Calculated properties

1. ScInN₂ in P4̄m2: SCAN (remark: without LO-TO splitting) highest phonon wavenumber at q = 0 (without LO–TO splitting) 595 1/cm
2. CaLa₂FeO₆ in R3̄: PBE+U maximum site-projected spin moment 3.730 μB
3. Cu₂NiTi₃S₈ in R3̄m: PBE density of electronic states g(E) within roughly 0.4 eV on either side of the Fermi level 0.416 states/eV per atom, near-E_F spin polarization 11.40 %, maximum site-projected spin moment 0.784 μB
4. WMo₂S₆, 2D sheet, +2.4% biaxial strain in its plane: revPBE electron affinity (EA) 4.3 eV
5. WMoO₆ in Imma: LDA mean atomic volume 14 Å3/atom
6. Mg₂MoN₂F in P6̄m2: PBEsol density 4.684 g/cm3, average nearest-neighbor distance 2.003 angstrom, length of lattice vector a 2.984 angstrom, unit-cell parameter c 8.805 angstrom, avg. NN distance at the F site (2 neighbors) 1.885 angstrom
7. Hf₂Ti₃N₅ in R3̄m, -1.5% uniaxial strain along [0001]: MACE-MPA-0 (machine-learned potential) total energy per atom referenced to zero strain 2.523 meV/atom, uniaxial normal stress (compression negative) -5.167 GPa
8. CaSO₄ in F4̄3m, at 1 GPa: PET-OMat-S (machine-learned potential) mean atomic volume 25 Å3/atom [lab value: CaSO4 (Cmcm) at ambient pressure: volume = 12.73 Å³/atom (diffraction)]